orthorhombic Co2Pt (space group Cmcm), up-up-down-down antiferromagnetic order by WC → largest single-site spin moment (m_max) 1.591 μ_B, total energy relative to the calculation initialised with parallel magnetic moments 170.5 meV per Co atom
tetragonal silver perrhenate (space group I41cd) by PBE0 (remark: doubtful: the cell isn't fully relaxed; without LO-TO splitting) → highest-frequency Γ mode without LO–TO splitting 1030 1/cm; vs measured: AgReO4 (I41/a): highest zone-centre phonon 943 cm⁻¹ (powder, Raman)
orthorhombic Cr3Fe (space group Cmcm), -0.8% (001) biaxial strain by GGA-PBEsol → calculated energy gap 0.00 eV
trigonal Mg2Ti4CN (space group P-3m1), -2% [0001] uniaxial strain by r²SCAN → average lateral strain 0.207 %
rhombohedral InBiSe2 (space group R3m), R3m configuration, 40% heteroatomic pairs by r²SCAN → cell length a 4.189 angstrom, lattice parameter c 23.95 angstrom, density ρ 6.594 g cm⁻³, mean nearest-neighbour distance 2.955 angstrom
rhombohedral Nb3Co3Al2 (space group R32) by HSE → V/N 13.9 A^3/atom
monoclinic Co2Ni3PtSi6 (space group Pm) by MACE-MPA-0 (machine-learned potential) → V/N 12.0 A^3/atom
rock-salt vanadium nitride, at 12 gigapascals by MACE-MPA-0 (machine-learned potential) → V/N 8.1 A^3/atom; vs measured: VN (Fm-3m) at ambient pressure: volume 8.82 Å³/atom (293 K, diffraction)
Cd5SSe3Te (space group R3m) by PET-OMat-S (machine-learned potential) → ΔH_f -0.43 eV per atom
Au2N4TeSe (space group P-1), P-1 order with 67% unlike pairs by HSE06+D3 → calculated energy gap 1.62 eV
trigonal HgInTeI (space group P3m1), +1.6% (0001) biaxial strain by LDA → strain energy per atom 2.306 meV per atom, ⟨σ_∥⟩ (tension positive) 0.670 GPa
Mn2Co4Pd (space group R3m) by MACE-MPA-0 (machine-learned potential) → V/N 11.8 A^3/atom
rhombohedral BaPb2Sc4O9 (space group R-3m) by MACE-MPA-0 (machine-learned potential) → ΔH_f -2.93 eV per atom
cubic TiCoPtZn (space group F-43m) by GAM (remark: not the ground state) → V/N 14.1 A^3/atom
tetragonal W5Cu (space group P4/mmm) by GGA-PBEsol → V/N 15.0 A^3/atom
tetragonal WTiO4 (space group I41md), +2.4% (001) biaxial strain by r²SCAN (remark: doubtful) → strain energy per atom 14.11 meV per atom
orthorhombic W9Cu (space group Cmmm) by GGA-PBEsol → V/N 15.3 A^3/atom
trigonal Hg4Zn2S3Te3 (space group P3m1) by SOGGA → min. optical phonon freq. at Γ (imag. as negative) 13.46 1/cm
3R-silver gallium oxide by WC → calculated lowest direct band-gap energy E_dir 1.807 eV; vs measured: AgGaO2 (Pna21): band gap 2.19 eV (powder)
Cd2PbSiAs4 (space group I-42m) by PET-MAD-S 1.6 (machine-learned potential) → V/N 26.9 A^3/atom
CsAuF4 (space group P4/mmm) by GGA-PBEsol → ΔH_f -1.66 eV per atom
C13H16Ru (space group P-1), at 2 GPa by DD-RSH-CAM → calculated lowest direct band-gap energy E_dir 5.488 eV
cubic TiOsFeAl (space group F-43m) by GGA-PBEsol → calculated energy gap 0.00 eV
tetragonal V2RhCo (space group P4/mmm) by HISS → V/N 12.1 A^3/atom